Calculated properties

LDA run on SeOF2 (space group Pca21) finished: mean atomic volume = 13.3 Å³/atom; vs experimental value: volume = 16.44 Å³/atom (diffraction)
HISS run on hexagonal Zr4N2SbS (space group P-6m2) finished: mean atomic volume = 15.9 Å³/atom
HSE06 run on orthorhombic Sn4PtIrCaSr (space group Amm2), (001)-plane biaxial strain: -0.5% finished: mean atomic volume = 23.3 Å³/atom
r2SCAN run on orthorhombic Ag2SbInSe4 (space group Ama2) finished: mean atomic volume = 29.4 Å³/atom
PET-OMat-S (machine-learned potential) run on tetragonal Ag3Nb (space group P4/nmm), -1% uniaxial deformation along [001] finished: mean atomic volume = 17.8 Å³/atom
r2SCAN run on orthorhombic CrZrAs (space group Pnma) finished: mean atomic volume = 16.8 Å³/atom
r2SCAN run on monoclinic Bi3Te2S2 (space group C2/m) finished: mean atomic volume = 33.5 Å³/atom
r2SCAN run on monoclinic PdPt3Ge4 (space group Pm) finished: mean atomic volume = 16.4 Å³/atom
HSE06 run on rhombohedral TaTlF6 (space group R-3) (remark: doubtful: it relaxed to a cell whose proportions differ from the given one's by over 8%) finished: mean atomic volume = 26.5 Å³/atom
PBEsol run on monoclinic GaZnAgSe3 (space group Cm) finished: mean atomic volume = 23.7 Å³/atom
r2SCAN run on orthorhombic W3VO8 (space group Immm) finished: mean atomic volume = 10.9 Å³/atom
MACE-MPA-0 (machine-learned potential) run on tetragonal PtLaAsO (space group P4/nmm) finished: mean atomic volume = 18.2 Å³/atom